{"compound": "antiferrodistortive SrTiO3", "system": "N substituting for O (6-fold site), 16.7% N", "method": "HSE", "calculated largest gap near E_F [eV]": 0.855, "calculated ε(lowest unoccupied) − ε(highest occupied) [eV]": 0.000, "net spin magnetic moment per cell [μB]": 1, "maximum site-projected spin moment [μB]": 0.599, "lab value": "undoped SrTiO3 (I4/mcm): band gap 3.2 eV (single crystal, 4.2 K, spectroscopic ellipsometry)"}
{"compound": "Sr2AgGa3", "space_group": "Fmmm, #69", "system": "Al substituting for Ga (site 1 of 2), 1 in 18", "method": "r²SCAN", "density of states N(E) averaged over approximately E_F ± 0.4 eV [states/eV per atom]": 0.549}
{"compound": "Au3Cu", "space_group": "Pm-3m", "system": "Cr substituting for Au, 4.17% Cr", "method": "mBEEF", "density of states N(E) averaged over approximately E_F ± 0.4 eV [states/eV per atom]": 0.290, "spin polarisation in the vicinity of the Fermi level [%]": -1.46, "net spin magnetic moment per cell [μB]": 4.144, "maximum site-projected spin moment [μB]": 3.816}
{"compound": "Ti6Mo2AlCo3", "space_group": "Cmmm", "method": "r²SCAN", "calculated band gap E_g [eV]": 0.00}
{"compound": "Ti3Pd5", "space_group": "P4/mmm, #123", "system": "Cd substituting for Ti (next to 9 Pd and 5 Ti), 8.33% Cd", "method": "EV93", "density of states N(E) averaged over approximately E_F ± 0.4 eV [states/eV per atom]": 0.692}
{"compound": "PdNiSn", "space_group": "P21/m", "method": "HSE", "density of states N(E) averaged over approximately E_F ± 0.2 eV [states/eV per atom]": 0.297}
{"compound": "Sc3Ir2Cu", "space_group": "Cmmm, #65", "system": "(100) slab, 6.8 Å film", "method": "HSE", "remark": "doubtful: it includes the strain energy of another functional's geometry", "surface energy γ [J/m²]": 1.64}
{"compound": "CdGeO3 perovskite", "space_group": "Pnma, #62", "method": "r²SCAN", "unit cell dimension a [angstrom]": 5.279, "lattice parameter b [angstrom]": 7.446, "unit-cell edge length c [angstrom]": 5.225, "lab value": "a = 5.261, b = 7.426, c = 5.211 Å (diffraction, on the paper's own axes)"}